Simulation summary

When TiFeSi2 (space group Fm-3m) is calculated with OFR2, the volume is 12.5 Å³/atom. When TiFeSi2 (Pbam) is measured, the volume is 13.05 Å³/atom (diffraction).
We ran PET-MAD-S 1.6 (machine-learned potential) on Hf3Ta2WN6 (space group P3m1) (-1.5% [11-20] uniaxial strain) and found that its volume is 10.8 Å³/atom.
We ran optPBE-vdW on CoPt4Ni2Cu (space group P4mm) and found that its volume is 13.7 Å³/atom.
We ran PBEsol on ScTa2Ga4 (space group I4/mmm) (+1.5% isotropic strain within the (001) plane) and found that its volume is 17.2 Å³/atom.
We ran LDA+U on Sr2Zn2GeSn (space group P-6m2) and found that its volume is 24.6 Å³/atom.
When CaCu5As4 (space group P-3m1) is calculated with BLYP, the volume is 18.9 Å³/atom.
We ran LDA on TiV3Te8 (space group R-3m) (FM configuration) (remark: doubtful) and found that its volume is 23.9 Å³/atom.
When Ga3AlBSb5 (space group R3m) (+1% isotropic strain within the (0001) plane) is calculated with r2SCAN, the volume is 27.3 Å³/atom.
We ran HSE06 on AgInAl5 (space group P4/mmm) and found that its volume is 19.4 Å³/atom.
We ran MACE-MPA-0 (machine-learned potential) on Sn3Pb5O8 (space group Cm) and found that its volume is 21.0 Å³/atom.
We ran r2SCAN on Hg3SnSeTe3 (space group R3m) and found that its volume is 27.9 Å³/atom.
We ran HSE06 on Mg2Ti3O8 (space group C2/m) and found that its volume is 10.8 Å³/atom.
We ran LDA on LaYScAlO6 (space group R3) (-0.5% [11-20] uniaxial strain) and found that its volume is 11.9 Å³/atom.
We ran r2SCAN on AuAg2InSn4 (space group P-3m1) and found that its volume is 24.4 Å³/atom.
We ran PBEsol on HfTiZr2Ta4Ge4 (space group P4mm) and found that its volume is 17.8 Å³/atom.
We ran MACE-MPA-0 (machine-learned potential) on Pt3RuNi4 (space group Pmm2) and found that its volume is 13.3 Å³/atom.
When BaSrAu2Sn (space group Cm) is calculated with PBEsol, the volume is 28.0 Å³/atom.
When RuO4 (space group C2/c) (-2% isotropic strain within the (001) plane) is calculated with PET-OMat-S+D3(BJ) (machine-learned potential), the volume is 15.2 Å³/atom.
When MoAgCl6 (space group R-3) (+1% uniaxial strain along [1-100]) is calculated with PET-OMat-S (machine-learned potential), the volume is 25.5 Å³/atom.
We ran r2SCAN on YGaCO (space group R-3m) and found that its volume is 13.7 Å³/atom.
We ran r2SCAN on Pb3SnTi2O9 (space group Pm) and found that its volume is 13.1 Å³/atom.
We ran r2SCAN+rVV10 on GeHF3 (space group P63) (at 8 GPa) and found that its volume is 10.0 Å³/atom.
We ran MACE-MPA-0 (machine-learned potential) on Co2Pt2PdNi (space group P4mm) (-0.75% isotropic strain within the (001) plane) and found that its volume is 13.4 Å³/atom.
When BaSrH2Br4 (space group Pm) is calculated with HSE06, the volume is 28.9 Å³/atom.